Computed values

| compound | space group | method | volume [Å³ per atom] | observed |
|---|---|---|---|---|
| CrTa2S6 | C2/m | r2SCAN | 21 | - |
| Ga2 O5 Si1 | Pnnm, No. 58 | r2SCAN | 12 | - |
| Cu2 Sn2 Sr1 | I4/mmm, No. 139 | r2SCAN | 22 | - |
| TaTe4 | P4/mcc | r²SCAN+rVV10 | 29 | TaTe4 (P4cc): volume 28.89 Å³/atom (diffraction) |
| Ag1 Al1 Zn1 | P2₁/m, No. 11 | r2SCAN | 16 | - |
| Nd2NiSb2 | P63mc | r²SCAN+rVV10 | 26 | - |
| AgZn2GaSe4 | I-42m | r2SCAN | 24 | - |
| C1 Nb1 Sn1 V1 | P3̄m1, No. 164 | r2SCAN | 15 | - |
| Na3CoF6 | P21/c | r²SCAN+rVV10 | 11 | - |
| Cr3CAs | Cmcm | r2SCAN | 13 | - |
| gamma-sodium tetrafluoroberyllate | - | r2SCAN | 12 | volume 12.49 Å³/atom (diffraction) |
| rock-salt thorium monophosphide | - | r2SCAN | 25 | volume 24.69 Å³/atom (diffraction) |
| barium nickel tantalate | P3̄m1, No. 164 | HSE06 | 14 | volume 13.53 Å³/atom (diffraction) |
| As2 Ca1 Mg1 Sr1 | Cmc2₁, No. 36 | r²SCAN+rVV10 | 26 | - |
| Hg1 Ni1 Pr1 | P6̄2m, No. 189 | r2SCAN | 21 | - |
| ordered GeTe₀.₇₅Se₀.₂₅ | P2/c, No. 13 | r²SCAN+rVV10 | 26 | - |
| Cu1 Mo2 O8 Tm1 | C2/c, No. 15 | r2SCAN | 11 | - |
| ordered CdW₀.₅Mo₀.₅O₄ | I4̄, No. 82 | r2SCAN | 12 | - |
| Ge3 Te4 | R3̄m, No. 166 | r2SCAN | 28 | - |
| Ba3 Hf1 O15 Ta4 | Pc, No. 7 | r²SCANh | 14 | - |
| Ca5Si3F | I4/mcm | r2SCAN | 24 | - |
| Li6Si2O7 | P-421m | HSE06 | 10 | volume 9.68 Å³/atom (diffraction) |
| Dy1 Ge1 Ni1 | Pnma, No. 62 | r2SCAN | 17 | - |
| Cu6 Pd3 Pt1 | P2₁/m, No. 11 | r2SCAN | 13 | - |